DFT results

According to DFT-PBEsol, Cu3Se2 in R32 has a formation energy of -0.10 eV/atom. Measurements on Cu3Se2 (P-421m) find a formation enthalpy of -94.6 kJ/mol (powder, 298.15 K, EMF).

According to DFT-PBEsol, RuIrNi3Al5 in P-1 (P-1 order with 67% unlike pairs) has a formation energy of -0.56 eV/atom.

According to HSE06+D3(BJ), C$_6$Cl$_2$P$_2$S$_4$ in P2$_1$/c (remark: doubtful: it includes the strain energy of another functional's geometry) has a formation energy of 0.15 eV/atom.

At the DFT-PBEsol level, KB$_2$SbO$_6$ in R-3 shows a formation energy of -2.13 eV/atom.

According to RPA@r²SCAN, HgSbAs in P3m1 (remark: doubtful: it includes the strain energy of another functional's geometry) has a formation energy of 0.09 eV/atom.

At the DFT-PBEsol level, SnCoCuSe$_4$ in Imma shows a formation energy of -0.30 eV/atom.

According to SCAN, PbCd$_2$Se$_2$Te in P3m1 has a formation energy of -0.49 eV/atom.

At the DFT-r2SCAN level, Hg$_3$Pb$_3$S$_4$Te$_2$ in P3m1 shows a formation energy of -0.28 eV/atom.